Computed values

tetragonal NbSiAs in P4/nmm, tetragonal, under biaxial strain of +2% in the (001) plane, other dimensions fixed
functional: DFT (r2SCAN)
DOS within ~0.2 eV of E$_F$: 0.230 states/eV per atom
Drude plasma energy ħω_p averaged over directions: 2.078 eV
basal-plane Drude plasma energy ħω_p: 2.076 eV
ω$_p$ ∥ c: 2.082 eV
direction-averaged ρλ: 49.38 10⁻¹⁶ Ω m²
basal-plane resistivity scaling figure of merit (ρ$_{0λ}$): 48.24 10⁻¹⁶ Ω m²

hexagonal HfB$_2$ (hafnium diboride) in P6/mmm, hexagonal, using the TiB$_2$ cell parameters
functional: DFT (PBEsol)
DOS within ~0.2 eV of E$_F$: 0.091 states/eV per atom
Drude plasma energy ħω_p averaged over directions: 4.941 eV
basal-plane Drude plasma energy ħω_p: 5.122 eV
direction-averaged ρλ: 20.46 10⁻¹⁶ Ω m²
basal-plane resistivity scaling figure of merit (ρ$_{0λ}$): 18.60 10⁻¹⁶ Ω m²
ρ$_{0λ}$ along c: 25.56 10⁻¹⁶ Ω m²

TiCoCu2 in P4mm
functional: DFT (PBEsol)
remark: doubtful
DOS within ~0.2 eV of E$_F$: 0.554 states/eV per atom
ρ$_{0λ}$ along c: 44.20 10⁻¹⁶ Ω m²

Hf2VN3 in I4/mmm
functional: DFT (PBEsol)
DOS within ~0.2 eV of E$_F$: 0.495 states/eV per atom
spin polarisation of the electronic states near the Fermi level: 26.80 %
maximum site-projected spin moment: 0.821 μB

rock-salt HfC in Fm-3m
functional: DFT-LDA
DOS within ~0.2 eV of E$_F$: 0.147 states/eV per atom
Drude plasma energy ħω_p averaged over directions: 3.521 eV
direction-averaged ρλ: 27.09 10⁻¹⁶ Ω m²

WMoCSi in Pmm2
functional: r²SCAN+SOC
DOS within ~0.2 eV of E$_F$: 0.450 states/eV per atom
Fermi-surface average of v$_F$: 3.709 10⁵ m/s

B2 cobalt monoaluminide, under biaxial strain of -1.5% in the (001) plane, other dimensions fixed
functional: DFT (r2SCAN)
DOS within ~0.2 eV of E$_F$: 0.332 states/eV per atom
Fermi-surface average of v$_F$: 3.027 10⁵ m/s
Drude plasma energy ħω_p averaged over directions: 3.883 eV
basal-plane Drude plasma energy ħω_p: 3.842 eV
ω$_p$ ∥ c: 3.962 eV
direction-averaged ρλ: 19.29 10⁻¹⁶ Ω m²

trigonal AuCuGe$_2$ in P$\bar{3}$m1, trigonal
functional: DFT (PBE)
DOS within ~0.2 eV of E$_F$: 0.356 states/eV per atom
Fermi-surface average of v$_F$: 9.924 10⁵ m/s

fcc Ir in Fm-3m
functional: DFT (PBEsol)
DOS within ~0.2 eV of E$_F$: 0.919 states/eV per atom
Fermi-surface average of v$_F$: 7.843 10⁵ m/s
Hill shear modulus: 243.8 GPa
Young's modulus (Voigt–Reuss–Hill average): 605.2 GPa
C$_{11}$: 648.7 GPa
C$_{12}$: 259.8 GPa
measured: shear modulus = 217 GPa, Young's modulus = 517 GPa, C11 = 580 GPa (single crystal, 300 K), C12 = 242 GPa (single crystal, 300 K)

hcp elemental cadmium in P6$_3$/mmc, hexagonal
functional: DFT (PBEsol)
DOS within ~0.2 eV of E$_F$: 0.284 states/eV per atom

delta-titanium(II) hydride in Fm$\bar{3}$m, cubic
functional: DFT (PBEsol)
DOS within ~0.2 eV of E$_F$: 0.562 states/eV per atom
Fermi-surface average of v$_F$: 1.947 10⁵ m/s

tetragonal VWGe$_4$ in P4/mmm, tetragonal
functional: LDA (VWN)
DOS within ~0.2 eV of E$_F$: 0.380 states/eV per atom